Calculated properties

TiNbAlC in P-3m1
functional: GGA-PBEsol
a-axis lattice constant: 3.062 angstrom
unit-cell parameter c: 13.77 angstrom
ρ_calc: 5.338 g/cm³
nearest-neighbor distance averaged over all atoms: 2.314 angstrom

BaPbGe2O6 in P4/mmm
functional: GGA-PBEsol
formation energy from the elements: -1.86 eV atom⁻¹

niobium-tin in Pm-3m, under 1.5 GPa
functional: PET-MAD-S 1.6 (machine-learned potential)
volume: 18.6 Å^3/atom
experimental value: Nb3Sn (Pm-3n) at ambient pressure: volume 18.64 Å³/atom (diffraction)

BaSrTi2O6 in Fm-3m, +1.5% uniaxial strain along [111]
functional: GGA-PBEsol
lowest Γ-point phonon frequency excluding acoustic modes (imaginary reported as negative): -159.9 cm⁻¹

ordered Al₀.₇₅Ga₀.₂₅Sb in P-43m, under 3 GPa
functional: PET-OMat-S (machine-learned potential)
volume: 28.6 Å^3/atom

chalcopyrite copper gallium sulfide, -1.2% isotropic strain within the (100) plane
functional: GGA-PBEsol
volume: 18.4 Å^3/atom
experimental value: unstrained CuGaS2 (I-42d): volume 18.72 Å³/atom (diffraction)

InGaPAs in P3m1, -1.6% isotropic strain within the (0001) plane
functional: GFN1-xTB (tight binding)
remark: without LO-TO splitting
highest Γ-point phonon frequency: 326 cm⁻¹

Sr2PbSnO6 in C2/m
functional: GGA-PBE
theoretical lowest direct band-gap energy E_dir: 0.939 eV